First-principles data

According to PBEsol, Li₂PdIn (space group F4̄3m) (+0.75% [111] uniaxial strain) has a volume of 15.7 Å³ per atom.
According to MACE-MPA-0 (machine-learned potential), zinc-blende Si₀.₅Ge₀.₅ (under biaxial strain of +0.5% in the (001) plane) has a min. optical phonon freq. at Γ (imag. as negative) of 311.5 1/cm.
In the lab, unstrained LaCo5 (P6/mmm) shows a volume of 14.96 Å³/atom (diffraction). According to PBE, CaCu5-type LaCo₅ (under biaxial strain of -1% in the (0001) plane) has a volume of 14.3 Å³ per atom.
According to LDA, SnBiSbTe4 (space group R3m) (remark: without LO-TO splitting) has a highest optical phonon frequency at Γ of 160 1/cm.
According to vdW-DF-cx, NaPt₂ (space group Fd3̄m) (with the lattice vectors of NaAg₂) (remark: without LO-TO splitting) has a highest optical phonon frequency at Γ of 186 1/cm.
According to LDA, NbSi₃C₂Ge₂ (space group P3m1) (at 2 GPa) has a density of electronic states g(E) within roughly 0.4 eV on either side of the Fermi level of 0.375 states/eV per atom.
At the GW (G0W0@PBE) level, MgSn₅O₆ (space group Pm) shows a calculated minimum direct energy gap of 1.957 eV.
At the PBEsol level, LaBiSc₂O₆ (space group R32) shows a D_calc of 6.828 g/cc, an average nearest-neighbor distance of 2.127 Å, an a-axis lattice constant of 5.726 Å, a unit-cell parameter c of 13.71 Å and an avg. NN distance at the Sc site (6 neighbors) of 2.081 Å.
According to LDA, a freestanding sheet of ZrS₂ (uniaxial strain of -1.5% parallel to the shortest primitive vector) has a calculated minimum direct energy gap of 1.416 eV.
When HfO2 (phase not stated) is measured, the static permittivity is 25 (gate dielectric). At the PBE level, rutile HfO₂ (space group P4₂/mnm) (under biaxial strain of +2% in the (001) plane) (remark: doubtful) shows a static dielectric constant ε_0 of 32.6.
According to optB88-vdW, Al₂NP (space group P6̄m2) has a direction-averaged hole mass m_h (harmonic mean) of 1.329 m_e.
At the PET-OMat-S (machine-learned potential) level, NaLiMg2F6 (space group Amm2) (+2% biaxial strain in the (100) plane) shows an elastic strain energy of 3.112 meV/atom and a ⟨σ_∥⟩ (tension positive) of 2.139 GPa.